Calculated properties

* MgCd2CoO4 [P3m1]: SevenNet-0 (machine-learned potential) (remark: not the ground state) mean atomic volume 14.5 A^3/atom
* ordered Sn$_{0.5}$Ge$_{0.5}$S$_{0.5}$Se$_{0.5}$, two-dimensional crystal, in-plane strain: +4%, biaxial: PW91 calculated minimum direct band gap 1.442 eV
* NaLaZr$_2$O$_6$ [P4/mmm], under an applied pressure of 12 GPa: WC calculated minimum direct band gap 3.272 eV
* gallium-I, under uniaxial strain of -2% in the [010] direction: PBE calculated bandgap energy 0.00 eV [experimental value: unstrained Ga (Cmce): band gap 0 eV (a metal, no gap)]
* trigonal tellurium [P3$_1$21]: PBEsol lowest ω$_{opt}$(Γ) (< 0 if imaginary) 80.04 cm⁻¹
* Al$_6$PAs$_3$Sb$_2$ [Pmm2], under uniaxial strain of +2.4% in the [010] direction, other dimensions fixed: HSE06@PBE calculated bandgap energy 1.34 eV
* CIPSe, two-dimensional crystal, uniaxial strain ε$_{xx}$ = -1%, x ∥ shortest lattice vector: r2SCAN calculated minimum direct band gap 0.884 eV
* NiCu$_2$Zn [P4/mmm]: PBE mean atomic volume 12.0 A^3/atom [experimental value: volume 12.01 Å³/atom (diffraction)]
* 2H-silver, under uniaxial strain of -0.5% in the [0001] direction: PBE mean atomic volume 17.8 A^3/atom [experimental value: unstrained Ag (P63/mmc): volume 17.81 Å³/atom (diffraction)]
* ordered CdSe$_{0.4}$Te$_{0.6}$ [I-4m2]: r2SCAN+rVV10 calculated minimum direct band gap 0.954 eV
* Mo$_5$RuAl$_2$ [P-4m2], +0.8% (110) biaxial strain: PBEsol (remark: doubtful) near-Fermi-level density of states (DOS, window half-width ≈ 0.2 eV) 0.600 states/eV per atom
* InN [F-43m], -4.5% biaxial strain in the (001) plane: PBE mean atomic volume 15.5 A^3/atom [experimental value: unstrained InN (P63mc): volume 15.39 Å³/atom (diffraction)]
* magnesium metastannate [R32], under uniaxial strain of +2.4% in the [11-20] direction: PBEsol lattice parameter a 5.257 Å, lattice parameter c 14.11 Å, theoretical density 5.549 g/cm3, average nearest-neighbour interatomic distance 2.047 Å, shortest O–neighbor distance in the first coordination shell 2.041 Å, maximum first-shell O–neighbour separation r$_{max}$ 2.238 Å
* ordered Ge$_{0.125}$Si$_{0.875}$ [P-43m], -2.4% (001) biaxial strain: HSE06 calculated bandgap energy 0.92 eV
* MnPtAs [F-43m]: PET-OMat-S (machine-learned potential) lowest ω$_{opt}$(Γ) (< 0 if imaginary) 155.8 cm⁻¹
* HfTa$_4$C$_2$N$_3$ [R3m], under an applied pressure of 8 GPa: r2SCAN+rVV10 (remark: doubtful) near-Fermi-level density of states (DOS, window half-width ≈ 0.2 eV) 0.270 states/eV per atom
* hexagonal boron nitride: non-SCC DFTB+LJ (tight binding) conduction-band effective mass 0.57 m0
* PtCoSi [F-43m]: SevenNet-0 (machine-learned potential) (remark: without LO-TO splitting) highest phonon wavenumber at q = 0 (without LO–TO splitting) 361 cm⁻¹
* 14H-silicon carbide, under uniaxial strain of -1.6% in the [1-100] direction: PET-OMat-S (machine-learned potential) mean atomic volume 10.4 A^3/atom [experimental value: unstrained SiC (P3m1): volume 10.35 Å³/atom (diffraction)]
* MgBrI [P3m1], under uniaxial strain of +1.6% in the [11-20] direction: PET-MAD-S 1.6+D3(BJ) (machine-learned potential) (remark: without LO-TO splitting) highest phonon wavenumber at q = 0 (without LO–TO splitting) 277 cm⁻¹
* Mg$_2$Co$_3$O$_5$ [Imm2]: r2SCAN formation energy -1.78 eV/atom
* D03 trimanganese silicide: r2SCAN calculated bandgap energy 0.00 eV [experimental value: band gap 0 eV (metallic, no gap)]
* ordered W$_{0.75}$Mo$_{0.25}$S$_2$ [Pmm2], -0.5% (010) biaxial strain: PBE+D3(BJ) maximum first-shell W–neighbour separation r$_{max}$ 2.404 Å, out-of-plane strain normal to (010) 0.169 %
* NbTe2, sheet: PBEsol (remark: doubtful) workfunction 4.69 eV